First-principles data

When Mn$_{4}$Fe$_{3}$Ni (space group I4/mmm) is calculated with rVV10 (remark: without LO-TO splitting), the maximum zone-center phonon frequency (no LO-TO splitting) is 290 cm^-1.

When PbSe (space group Cmcm) (using the PbS cell parameters) is calculated with r2SCAN+rVV10, the computed bandgap is 0.6 eV. Experiment gives unstrained PbSe (phase not stated) a band gap of 0.27 eV (300 K, direct, at L point).

When USb$_{2}$ (space group P4/nmm) (+1.5% axial strain in the [100] direction) is calculated with MS1 (remark: doubtful: the cells may be in different spin or electronic states, so their differences needn't come from the stated change), the R at 589 nm is 54.36 %, the refractive index n (λ = 589 nm) is 3.288, the extinction coefficient κ (λ = 589 nm) is 3.229, the refractive index n (λ = 193 nm) is 1.356 and the extinction coefficient κ (λ = 193 nm) is 2.756.

We ran DFT-LDA on Ti$_{2}$Pt$_{2}$In (space group P4/mbm) (remark: doubtful) and found that its refractive index n (λ = 589 nm) is 3.374.

We ran r2SCAN meta-GGA on InSb (space group C2/m) and found that its smallest separation between any indium atom and another atom is 3.231 Å.

When CaH2 (space group Fm-3m) (started as fluorite) is calculated with DFT-LDA, the energy relative to the rutile phase is -123.6 meV atom⁻¹.

We ran r2SCAN meta-GGA on ScTiCu$_{4}$In$_{2}$ (space group P4/mmm) (ordered, space group P4/mmm, 100% unlike pairs) and found that its V/N is 16 A^3/atom.

We ran TASK on HP1-SiS$_{2}$ (space group P2$_{1}$/c) ([010]–[100] shear strain: +2.4%) and found that its computed bandgap is 4.4 eV.

When ZrW$_{2}$O$_{8}$ (space group P$\bar{3}$m1) is calculated with HSE06+D3, the V/N is 17 A^3/atom. In experiments on ZrW2O8 (P213), the volume is 17.44 Å³/atom (diffraction).

We ran PBEsol+DMFT on PtCo$_{4}$Pd (space group P3m1) and found that its computed bandgap is 0.0 eV.

We ran r2SCAN meta-GGA on CaCrCoC2 (space group I-4m2) (spins 120° spiral) and found that its net magnetization is 0.0 μB/atom.

When Nb$_{2}$MoRu (space group P4/mmm) is calculated with r2SCAN meta-GGA, the K$_{0}$ is 239 GPa.

We ran HSE06 hybrid DFT on Na$_{2}$ScInCl$_{6}$ (space group R3) (+2.25% uniaxial deformation along [1$\bar{1}$00], cell otherwise fixed) and found that its computed bandgap is 3.7 eV.

We ran DFT (PBEsol) on Al4NP2Sb (space group Pm) and found that its V/N is 19 A^3/atom.

We ran DFT-LDA on ZnGa$_{2}$O$_{4}$ spinel (+1.6% axial strain in the [001] direction) and found that its computed bandgap is 2.5 eV.

When Cd$_{2}$SnS$_{3}$ (space group Immm) (using the Pb$_{2}$SnS$_{3}$ cell parameters) is calculated with r2SCAN meta-GGA, the computed direct gap E$_{g}$,dir is 1.577 eV.